Computed values

## Bi31CoO32Se16 (P4mm, No. 99)
r2SCAN results
mass density: 9.29 g/cc
energy above the lowest-energy combination of other phases: 22 meV per atom
cohesive energy Ec: 3.61 eV/atom
Fermi-level density of states: 0.20 per eV per atom

## CaGa4O7 (C2/c)
r2SCAN results
clamped-ion permittivity ε∞ computed with the r2SCAN functional: 3.15

## Ta4NiB (P4/nbm, No. 125), (211) facet, NM calculation
r2SCAN results
electron work function: 4.47 eV

## Ta2Nb (P-3m1), (01-11) surface
r2SCAN results
electron work function: 4.75 eV

## La2Sc2O (P4/mmm, No. 123)
r2SCAN results
surface energy γ of the lowest-energy face in its most stable termination: 1.05 J m-2
Φ (lowest-energy face, lowest-energy termination): 2.76 eV

## SrCaF4 (P4/mmm)
r²SCAN+rVV10 results
atomic volume: 14.6 Å³/atom

## ZnBeS2 (R3m), As on S's site
the study of a defect (r²SCAN, against HSE06's band edges, with one trapped carrier's self-interaction removed) results
formation energy of the defect with the Fermi level at mid-gap, under growth conditions that favour it: 0.60 eV
defect formation energy at mid-gap on the lowest-energy site under the most favorable growth conditions: 0.60 eV

## O'3-sodium nickel dioxide
r²SCAN+U results
energy to create one oxygen vacancy on a crystal facet: 2.56 eV

## dehydroxylated pyrophyllite (Al2Si4O11) (P-1), Zn on Al's site
the study of a defect in DD-RSH-CAM (in r²SCAN+rVV10's lattice) results
donor level below the CBM (DD-RSH-CAM): 6.56 eV
acceptor charge transition level (CTL) of the defect above EV in DD-RSH-CAM: 4.33 eV
DD-RSH-CAM energy separation between the deepest defect level and the nearer of the VBM and CBM: 4.33 eV

## Fe2Co5Si (Pbam, No. 55), (201) facet
r2SCAN results
electron work function: 4.82 eV

## ThSiS (I4/mmm, No. 139)
r²SCAN+rVV10 results
shear modulus: 69 GPa
modulus of elasticity in tension: 171 GPa

## Ra4SrZr5O15 (R-3m, No. 166)
the study of doping limits (r²SCAN, against HSE06's band edges) results
p-type doping limit above the VBM: 1.06 eV

## Gd3GaN (Pm-3m), (310) surface
r2SCAN results
γ_surf: 1.24 J m-2

## Sc8C3N (R-3m, No. 166), interstitial O atom
r2SCAN results
binding energy Eb of one inserted O atom: 6.73 eV
relaxation volume Ω_rel of an interstitial oxygen atom: -7.2 Å³
difference in total cell magnetic moment (with minus without one interstitial O atom): 0.00 Bohr magnetons

## Hf2Mo2C3 (C2/m, No. 12), (001) facet
r2SCAN results
γ_surf: 2.38 J m-2

## FeCo4 (I4/m, No. 87)
r2SCAN results
remark: 71% if the elements aren't told apart
Wulff area fraction of the main facet family: 47 %

## Ca3C3Br2 (Cmcm, No. 63)
r²SCAN+rVV10 results
atomic volume: 19.6 Å³/atom

## hcp rhenium (P6_3/mmc, No. 194)
r2SCAN results
atomic volume: 14.7 Å³/atom
measured: volume = 14.71 Å³/atom (diffraction)

## Sm2Pd4Ga3 (C2/m, No. 12)
r2SCAN results
remark: 4f moments left out
net magnetization: 0.00 μ_B/atom

## Sr2Hf7O16 (R-3, No. 148)
DD-RSH-CAM with spin-orbit coupling results
calculated smallest vertical gap relative to the band gap Eg, both from DD-RSH-CAM: 0.09 eV

## TiIrBe4 (F-43m)
r2SCAN results
net magnetization: 0.00 μ_B/atom

## Ni2Ir (Immm, No. 71)
r²SCAN+rVV10 results
highest magnetic moment on any atom: 0.85 Bohr magnetons
μ0M: 0.78 T
modulus of the electron spin polarization P(EF): 20 %
ferromagnetic stabilization energy relative to the lowest competing magnetic order: 52 meV per magnetic atom

## Ti3SnO8 (P2/m, No. 10), (001) facet
r2SCAN results
γ_surf: 1.00 J m-2

## Ti5Al2C3 MAX phase, O as a dilute alloying solute
r2SCAN results
enthalpy of solution of O substituting for C: -5.80 eV
heat of solution of oxygen on the carbon sublattice at the solubility limit: -0.28 eV
relaxation volume of O on the C site: -3.1 Å³